- CaAgAs [P-62m]: DFT-PBEsol (remark: doubtful) second-order elastic constant C44 45.94 GPa, Poisson's ratio from the Hill-averaged bulk and shear moduli 0.249, longitudinal sound velocity vl (polycrystalline) 4.604 km/s, transverse acoustic velocity vT in polycrystalline form 2.661 km/s, Debye temperature from elastic constants 320.6 K; vs lab value: Debye temperature = 278 K (single crystal, calorimetric, low-temperature Cp/T fit with T^3 and T^5 terms)
- Se (selenium) [C2]: PBE+D3(BJ) unit cell dimension a 7.032 Å, unit-cell parameter b 4.062 Å, unit-cell edge length c 5.133 Å, mass density 5.366 g/cm³, mean nearest-neighbour (NN) spacing 2.444 Å, Se–neighbour distance averaged over the 2 closest atoms 2.444 Å; vs lab value: Se (A8 (stable form), P3121): density = 4.808 g/cm³ (298 K)
- WGeSi [I4mm], neutral Si vacancy (V(Si)), supercell size: 27 atoms, reference: pure elements: DFT-r2SCAN (remark: doubtful: it includes the strain energy of another functional's geometry) E_form 1.9 eV
- Co2GaAs [P21], (100) surface, 9.3 Å film: PET-OMAD-S (machine-learned potential) γ_surf 1.8 J/m^2
- Bi2O2Se (bismuth oxyselenide) [I4/mmm]: r²SCAN+rVV10 calculated band-gap energy 0.8 eV
- CsCl-type MgRh [Pm-3m]: DFT-PBEsol unit cell dimension a 3.083 Å, mass density 7.208 g/cm³, mean nearest-neighbour (NN) spacing 2.670 Å, shortest interatomic distance 2.670 Å; vs lab value: a = 3.099 Å (CsCl type, 298 K)
- Ge (germanium), (111) face, hydrogen-terminated film, 16.4 Å thick: DFT-r2SCAN (remark: doubtful: it includes the strain energy of another functional's geometry) surface energy γ relative to the bulk crystal and gas-phase H2 0.309 J/m^2
- ZrHfO4 [Pmmn], (010) surface, 3.5 Å film: DFT-r2SCAN γ_surf 1.1 J/m^2
- CrReO4 [P-43m]: DFT-r2SCAN max. atomic spin moment ms 3.237 Bohr magnetons; vs lab value: CrReO4 (C2/m): ordered moment = 1.91 μB (for Cr, 2 K, neutron powder diffraction)
- RuFe2(100) [Fmmm], 7.2-Å-thick slab: DFT-PBE mean density of states in a window of roughly ±0.2 eV centred on EF 1.364 states/eV per atom, spin polarisation near the Fermi level -11.26 %, max. atomic spin moment ms 2.837 Bohr magnetons
- B20 PtAl [P213]: DFT-r2SCAN unit cell dimension a 4.877 Å; vs lab value: a = 4.863 Å (FeSi type, powder XRD with LaB6 standard)
- B31 nickel monosilicide(001), 13.8-Å-thick slab: DFT-PBEsol mean nearest-neighbour (NN) spacing 2.259 Å, vertical distance between the film's topmost and bottommost nuclei 12.32 Å, shortest interatomic distance 2.222 Å
- delta-molybdenum mononitride [P63mc], O incorporated on the N sublattice (O(N)) (site 2 of 2), 1/16 substitution: DFT (LDA) mean density of states in a window of roughly ±0.4 eV centred on EF 0.379 states/eV per atom
- Cd2HgS2Se [P3m1], Al incorporated on the Hg sublattice (Al(Hg)), 1/4 substitution: DFT-PBEsol (remark: doubtful: it includes the strain energy of another functional's geometry) ΔE_sub -1.2 eV
- CSi7 [P-4m2]: DFT-PBE mean density of states in a window of roughly ±0.4 eV centred on EF 0.061 states/eV per atom
- NbW4 [I4/mmm], neutral W vacancy (V(W)) (next to 8 W), 25-site supercell, μ_W at the W-rich limit: SCAN (remark: doubtful: it includes the strain energy of another functional's geometry) E_form 4.7 eV
- GeSi2N4 [Pm]: mBJ calculated largest gap near EF 4.654 eV, calculated occupied-unoccupied gap 4.654 eV
- ordered TlCl0.5I0.5 [Amm2]: DFT-PBEsol (remark: doubtful: it includes the strain energy of another functional's geometry) formation enthalpy -0.8 eV atom⁻¹
- ordered Hf0.25Zr0.75 [P-6m2], neutral Zr vacancy (V(Zr)) (next to 12 Zr), 36-site supercell, μ_Zr at the Zr-rich limit: LAK (remark: doubtful: it includes the strain energy of another functional's geometry) E_form 1.8 eV
- K2Se3 [Cc], neutral Se interstitial, 30-atom cell: HSE06@PBE calculated largest gap near EF 1.538 eV, calculated occupied-unoccupied gap 1.538 eV
- ordered SnS0.5Se0.5(11-20) [R-3m], 4.1-Å-thick slab: optB88-vdW CBM depth below vacuum 3.6 eV
- Li2AuGe [F-43m]: DFT-r2SCAN unit cell dimension a 6.171 Å; vs lab value: a = 6.17 Å (diffraction)
- cubic KBH4 [F-43m], (110) surface, 4.7 Å film: DFT (LDA) γ_surf 0.3 J/m^2
- ordered Ge1.5Si1.5N4 [P-6], neutral Si on the Ge site (Si(Ge)), supercell size: 28 atoms, reference: pure elements: DFT-PBE (remark: doubtful: it includes the strain energy of another functional's geometry) E_form -2.6 eV
- Al2NP(11-20) [P3m1], 6.9-Å-thick slab: DFT-PBEsol E_vac − E_VBM 5.3 eV
- half-Heusler ZrPtSn(110), 13.6-Å-thick slab: r²SCAN+D3(BJ) (remark: doubtful: it includes the strain energy of another functional's geometry) γ_surf 2.2 J/m^2
- ordered NbS1.5Se0.5 [P-6m2], neutral S vacancy (V(S)) (site 2 of 3), supercell size: 36 atoms, reference: pure elements: PET-OMat-S (machine-learned potential) (remark: doubtful: it includes the strain energy of another functional's geometry) E_form 2.6 eV
- Sb2SSeTe [R3m], sheet, 1 layer: HSE03 calculated min. direct gap 1.251 eV
- ordered Ge0.8Sn0.2 [Imm2]: PET-MAD-S 1.6 (machine-learned potential) Hill-averaged shear modulus GH 31.99 GPa, modulus of elasticity (Hill average) 80.34 GPa, maximum zone-centre vibrational frequency of the computational cell 273.6 cm^-1, Poisson's ratio from the Hill-averaged bulk and shear moduli 0.256, empirically estimated Vickers hardness 4.830 GPa, longitudinal sound velocity vl (polycrystalline) 4.264 km/s
- RuCoGeSi(100) [P21], 4.6-Å-thick slab: DFT-PBEsol net spin moment 0.2 μ_B/atom
- MgBe4SSe4 [Imm2], Br incorporated on the S sublattice (Br(S)), 1/5 substitution: DFT-r2SCAN unit cell dimension a 3.714 Å, unit-cell parameter b 3.699 Å, unit-cell edge length c 26.79 Å, average distance from the dopant site to its 4 nearest neighbors 2.609 Å, change in average atomic volume 1.025 %
- W2MoS3Se3 [Cm], free-standing 2D crystal, layer count 1: r²SCAN+rVV10 (remark: doubtful: it includes the strain energy of another functional's geometry) formation enthalpy -0.7 eV atom⁻¹